Computed values

| Compound | Space group | Method | Result | experimental value |
|---|---|---|---|---|
| tetragonal Sn2Fe | I4/mcm | r²SCAN | largest atomic moment 2.50 μB; magnetisation 0.00 T; size of the spin polarisation at Fermi level 0.00 %; lead of parallel spins over the best other order -63 meV per magnetic atom | ordered moment = 1.7 μB (for Fe, at 5 K) |
| triclinic MoAs23Te24Se24 | P1 | r2SCAN+rVV10 | largest atomic moment 1.94 μB; magnetisation 0.00 T; lead of parallel spins over the best other order -3 meV per magnetic atom | - |
| rhombohedral SnCrTe2 | R-3m | r2SCAN+rVV10 | largest atomic moment 3.83 μB; magnetisation 0.43 T; size of the spin polarisation at Fermi level 93 %; lead of parallel spins over the best other order 91 meV per magnetic atom | - |
| CuCrO4 | P21 | r2SCAN+U+rVV10 | largest atomic moment 0.69 μB; magnetisation 0.00 T; lead of parallel spins over the best other order -25.3 meV per magnetic atom | - |